{"formula": "CoAsO4", "sg": "C2/m", "case": "at 4 GPa", "xc": "B1WC", "theoretical lowest direct bandgap [eV]": 3.715}
{"formula": "AgGaGeSe4", "sg": "I-4", "observed": "Ag0.5Ga0.5Ge0.5Se2 (alloy, I-42d): band gap 1.86 eV", "xc": "PBEsol0", "theoretical lowest direct bandgap [eV]": 2.766}
{"formula": "ScCu2AlO4", "sg": "P-3m1", "xc": "v2-sregTM", "theoretical lowest direct bandgap [eV]": 2.237}
{"formula": "Ba2GaO3Br", "sg": "P4/nmm", "xc": "DD-r²SCANH", "theoretical lowest direct bandgap [eV]": 4.657}
{"formula": "AgCdPO4", "sg": "I-4", "case": "at the lattice parameters of NaCdPO4", "xc": "HSE", "theoretical lowest direct bandgap [eV]": 3.615}
{"formula": "InSi3C3N", "sg": "Pm", "xc": "M08-HX", "theoretical lowest direct bandgap [eV]": 5.954}
{"formula": "Mg2Zn3Te5", "sg": "R3m", "xc": "HSE", "theoretical lowest direct bandgap [eV]": 2.366}
{"formula": "MgSe2", "sg": "Pnnm", "xc": "DD-r²SCANH", "theoretical lowest direct bandgap [eV]": 2.407}